Calculated properties

Hf$_{6}$Ge$_{7}$Se$_{7}$ (Amm2, No. 38) by r2SCAN+rVV10 => volume 19.3 Å³/atom
Ca4Bi2O9 (P-3c1) by DFT-r2SCAN => volume 14.4 Å³/atom
Mg$_{3}$Ga$_{4}$O$_{9}$ (C2/m, No. 12) by DFT-HSE06 => volume 10.2 Å³/atom
La$_{2}$Ta$_{2}$O$_{7}$Cl$_{2}$ (P4$_{2}$/m, No. 84) by DFT-r2SCAN => volume 16.2 Å³/atom
In$_{4}$HfSe$_{2}$S$_{6}$ (R3m, No. 160) by r2SCAN+rVV10 => volume 24.1 Å³/atom
LiGdMgSiO$_{4}$F$_{2}$ (I4$_{1}$/acd, No. 142) by DFT-HSE06 => volume 11.2 Å³/atom
Mn$_{2}$FeRh$_{4}$Sn (Pmmn, No. 59) by DFT-r2SCAN => volume 14.5 Å³/atom
AlWO$_{3}$(OH)$_{3}$ (P6$_{3}$, No. 173) by r2SCAN+rVV10 => volume 10.1 Å³/atom
BaLa$_{3}$S$_{4}$ (P6$_{3}$/mmc, No. 194) by r2SCAN+rVV10 => volume 26.7 Å³/atom
Zr$_{11}$N$_{12}$ (P$\bar{3}$m1, No. 164) by DFT-r2SCAN => volume 12.2 Å³/atom
CsAuSiS$_{3}$ (C2/m, No. 12) by r2SCAN+rVV10 => volume 28.0 Å³/atom
InAlSe$_{2}$ (I4/mcm, No. 140) by r2SCAN+rVV10 => volume 25.1 Å³/atom
CaBiN (Pbcm, No. 57) by r2SCAN+rVV10 => volume 21.0 Å³/atom
AlMo$_{6}$S$_{8}$ (P1, No. 1) by DFT-PBEsol => volume 17.6 Å³/atom
CuInSi$_{2}$As$_{4}$ (I$\bar{4}$, No. 82) by r2SCAN+rVV10 => volume 22.0 Å³/atom
MgSc$_{2}$O$_{4}$ (Fd$\bar{3}$m, No. 227) by DFT-PBEsol => volume 11.8 Å³/atom
BaPaHfSiN$_{3}$ (Cmcm, No. 63) by r2SCAN+rVV10 => volume 17.3 Å³/atom
copper(I) antimonide (P6$_{3}$/mmc, No. 194) by r2SCAN+rVV10 => volume 14.3 Å³/atom
Ti3V5O16 (Cm) by r2SCAN+U => volume 10.9 Å³/atom
Cs$_{3}$Hf$_{12}$N$_{16}$ (P321, No. 150) by r2SCAN+rVV10 => volume 14.7 Å³/atom
BiAlSnO$_{6}$ (P4$_{2}$nm, No. 102) by r2SCAN+rVV10 => volume 11.4 Å³/atom
KSnP (P6$_{3}$mc, No. 186) by r2SCAN+rVV10 => volume 29.1 Å³/atom
Li4CaO (I4/mmm) by DFT-r2SCAN => volume 18.5 Å³/atom
CaTiTeO6 (P21) by DFT-r2SCAN => volume 12.2 Å³/atom
Al3BC3 (Imm2) by DFT-r2SCAN => volume 10.2 Å³/atom
Pb2RhTaO6 (Fm-3m) by DFT-r2SCAN => volume 12.8 Å³/atom
Ti$_{8}$ON$_{4}$ (P$\bar{4}$m2, No. 115) by DFT-r2SCAN => volume 11.5 Å³/atom
scheelite-type barium molybdate(VI) by DFT-r2SCAN => volume 16.8 Å³/atom [experiment: volume = 16.67 Å³/atom (298 K, diffraction)]
TiSnO$_{2}$F$_{4}$ (P$\bar{1}$, No. 2) by r2SCAN+rVV10 => volume 12.0 Å³/atom
CeIr$_{3}$Sn$_{2}$ (P6mm, No. 183) by DFT-r2SCAN => volume 20.3 Å³/atom
indium sulphide (Pbcn, No. 60) by r2SCAN+rVV10 => volume 21.4 Å³/atom [experiment: In2S3 (R-3c): volume = 21.83 Å³/atom (diffraction)]
TiWC$_{2}$ (P$\bar{6}$m2, No. 187) by DFT-r2SCAN => volume 10.2 Å³/atom